Computed values

We ran AM05 on Heusler LiPd2Ge (space group Fm-3m) and found that its unit cell dimension a is 5.981 Å. In experiments on LiPd2Ge (Fm-3m), a = 6.01 Å (Heusler (L2_1A type), X-ray diffraction).

We ran PET-OMat, harmonic, on a structure that the potential relaxed and DFT didn't on monoclinic Ba2 Cu1 O6 Te1 (space group C2/m) (remark: without LO-TO splitting) and found that its maximum zone-center phonon frequency (no LO-TO splitting) is 635 cm^-1.

When D023 ZrAl3 (space group I4/mmm) is calculated with PBE+D3, the unit cell dimension a is 3.968 Å and the lattice parameter c is 17.093 Å. In the lab, it shows a = 4.009, c = 17.261 Å (diffraction).

We ran revPBE+D3 on rock-salt ZrN (space group Fm-3m) and found that its formation energy per atom is -1.88 eV/atom. Measurements on it find a formation enthalpy of -365.5 kJ/mol (B1).

We ran AM05 on orthorhombic perovskite NaOsO3 and found that its unit cell dimension a is 5.374 Å, its b-axis lattice constant is 7.560 Å and its lattice parameter c is 5.326 Å. When it is measured, a = 5.383, b = 7.576, c = 5.324 Å (powder, X-ray diffraction at ambient conditions, on the paper's own axes).

We ran r2SCAN0 on antifluorite Rb2O (space group Fm-3m) and found that its unit cell dimension a is 6.697 Å. In the lab, Rb2O (Fm-3m) shows a = 6.71 Å (fluorite).

We ran PBE0, Reuss's bound, as under hydrostatic pressure on orthorhombic rubidium tetrachlorocuprate (space group Cmce) and found that its bulk modulus is 13 GPa.

We ran MACE-MPA-0 (a learned potential that was trained on PBE), at its own relaxed structure and not DFT's on monoclinic diantimony pentoxide (space group C2/c) and found that its mean atomic volume is 12.0 A^3/atom. Experimentally, it has a volume of 11.37 Å³/atom (diffraction).

When tetragonal zinc dibromide (space group I41/acd) is calculated with PBE0 (remark: it relaxed far from the starting structure), the mean atomic volume is 35.6 A^3/atom. Experimentally, it has a volume of 29.42 Å³/atom (diffraction).

We ran vdW-DF2 on hexagonal rhenium diboride and found that its formation energy per atom is -0.30 eV/atom.

We ran r2SCAN+D3 on tetragonal copper(II) metaarsenite (space group P42/mbc) and found that its formation energy per atom is -1.13 eV/atom.

When alpha-manganese sulphate is calculated with PBE, the unit cell dimension a is 5.332 Å, the b-axis lattice constant is 8.195 Å and the lattice parameter c is 6.920 Å. In experiments on it, a = 5.267, b = 8.046, c = 6.848 Å (diffraction, on the paper's own axes).

We ran AM05 on FeAl (space group Pm-3m) and found that its net magnetization is 0.34 μB per atom.

We ran HSE06 on monoclinic Re4 Si7 (space group Cm) (geometry: r2SCAN) and found that its calculated VBM–CBM gap is 0.32 eV. Experimentally, ReSi1.75 (alloy, triclinic, P1) has a band gap of 0.12 eV (298 K, indirect, optical measurements).

We ran B3LYP on orthorhombic bismuth niobate (space group Pnna) (remark: of the electrons alone, at long wavelengths) and found that its real part of the refractive index is 2.23 and its optical birefringence is 0.0540.

We ran PBE+D3 on half-Heusler titanium cobalt antimonide and found that its formation energy per atom is -0.70 eV/atom.

When orthorhombic potassium cyanide (space group Pmmn) is calculated with BEEF-vdW, the isotropic modulus of rigidity is 5.70 GPa, the isotropic Young's modulus is 15.3 GPa and the ν_iso is 0.341.

When witherite (barium carbonate) (space group Pnma) is calculated with r2SCAN, the unit cell dimension a is 6.406 Å, the b-axis lattice constant is 5.331 Å and the lattice parameter c is 8.943 Å. In experiments on it, a = 6.434, b = 5.315, c = 8.904 Å (diffraction, on the paper's own axes).

We ran PBE on scheelite-type NaIO4 (space group I41/a) and found that its mean atomic volume is 15.1 A^3/atom. When it is measured, the volume is 14.18 Å³/atom (diffraction).

We ran evGW0 on zinc-blende boron arsenide (geometry: r2SCAN) and found that its calculated VBM–CBM gap is 2.12 eV. In the lab, it shows a band gap of 1.82 eV (zincblende).

We ran rVV10 on B1 potassium chloride and found that its calculated VBM–CBM gap is 4.87 eV. Experiment gives it a band gap of 8.5 eV (rock-salt, approximate).

We ran r2SCAN+D4 on Tl2Hg3Se4 (space group C2/c) and found that its mean atomic volume is 28.4 A^3/atom. Experiment gives it a volume of 27.26 Å³/atom (293 K, diffraction).

When pyrite-type manganese ditelluride is calculated with LDA, the Mn spin magnetic moment m_s is 1.73 μ_B. Experiment gives it an ordered moment of 5 μB (cubic, for Mn, 4.2 K).

We ran r2SCAN on hexagonal Lu5 Sn3 (space group P63/mcm) and found that its mean atomic volume is 26.1 A^3/atom.

We ran RPBE on body-centered cubic niobium metal and found that its mean atomic volume is 18.4 A^3/atom. As measured, it has a volume of 18.07 Å³/atom (diffraction).

When hexagonal O6 Rb1 Sc1 Se2 (space group P63mc) (geometry: r2SCAN) is calculated with DD-r2SCANH with spin-orbit coupling, the calculated smallest valence-to-conduction band separation at the same k-point is 7.67 eV. Experimentally, it has an optical gap of 4.9 eV (298 K, UV-vis diffuse reflectance).

When orthorhombic BaV2O6·H2O (space group P212121) (geometry: r2SCAN) is calculated with mBJ, the calculated smallest valence-to-conduction band separation at the same k-point is 3.87 eV.

When zinc-blende silver(I) iodide is calculated with r2SCAN0, the calculated VBM–CBM gap is 3.45 eV. Experiment gives it a band gap of 2.8 eV (zincblende).

When TlAgSe2 (space group P-31m) is calculated with RPBE, the formation energy per atom is 0.05 eV/atom.

When rhombohedral boron subphosphide (space group R-3m) is calculated with r2SCAN-L, the formation energy per atom is -0.31 eV/atom. In the lab, B6P (R-3m) shows a formation enthalpy of -129.7 kJ/mol (298 K, from white phosphorus; uncertainty up to 25 kcal/mol; assumed Debye temperature used, vapour equilibrium).

When defect chalcopyrite mercury thiogallate is calculated with BLYP, the mean atomic volume is 25.4 A^3/atom. When it is measured, the volume is 22.21 Å³/atom (diffraction).

When cubic Cu12 S13 Sb4 (space group I-43m) is calculated with revPBE+D3, the mean atomic volume is 17.9 A^3/atom. In the lab, it shows a volume of 19.00 Å³/atom (295 K, diffraction).